{"formula": "SiGe7", "sg": "P3m1", "case": "-4.5% uniaxial strain along [0001]", "xc": "PET-OMAD-S (machine-learned potential)", "average volume per atom [A^3/atom]": 22}
{"formula": "ZrVMnOs", "sg": "F-43m", "xc": "SevenNet-0 (machine-learned potential)", "average volume per atom [A^3/atom]": 15}
{"formula": "AgCu5Sb2", "sg": "Amm2, no. 38", "xc": "DFT-PBE", "average volume per atom [A^3/atom]": 16}
{"formula": "Li2O", "sg": "Pn-3m, no. 224", "xc": "PET-OMat-S (machine-learned potential)", "average volume per atom [A^3/atom]": 12, "experimental value": "Li2O (Fm-3m): volume 8.26 Å³/atom (diffraction)"}
{"formula": "WO3", "sg": "Pm-3m, no. 221", "case": "uniaxial strain ∥ [001]: -1%", "xc": "MACE-MPA-0 (machine-learned potential)", "average volume per atom [A^3/atom]": 14, "experimental value": "unstrained WO3 (P21/c): volume 13.22 Å³/atom (diffraction)"}
{"formula": "HfTiGe2Si2", "sg": "F222", "case": "-3% uniaxial strain along [100]", "xc": "DFT-PBEsol", "average volume per atom [A^3/atom]": 15}
{"formula": "ZnS", "sg": "P63mc, no. 186", "case": "+2% biaxial strain parallel to (0001)", "xc": "Stillinger-Weber (force field)", "average volume per atom [A^3/atom]": 20, "experimental value": "unstrained ZnS (10-layer polytype, P63mc): volume 19.76 Å³/atom (diffraction)"}
{"formula": "YAg2B2C", "sg": "I4/mmm, no. 139", "xc": "DFT-PBE", "average volume per atom [A^3/atom]": 14}
{"formula": "NaAgCl2", "sg": "P-3m1, no. 164", "case": "-2.25% biaxial strain parallel to (0001)", "xc": "DFT (LDA)", "average volume per atom [A^3/atom]": 20}
{"formula": "CuGaSe2", "sg": "I41/amd, no. 141", "xc": "MACE-MPA-0 (machine-learned potential)", "average volume per atom [A^3/atom]": 19, "experimental value": "CuGaSe2 (I-42d): volume 21.76 Å³/atom (293 K, diffraction)"}
{"formula": "beta-Ge3N4", "sg": "P63/m, no. 176", "case": "-1% biaxial strain parallel to (0001)", "xc": "PET-OMat-S (machine-learned potential)", "average volume per atom [A^3/atom]": 13}
{"formula": "Ba2SbNbO6", "sg": "Amm2, no. 38", "xc": "DFT-PBEsol", "average volume per atom [A^3/atom]": 15}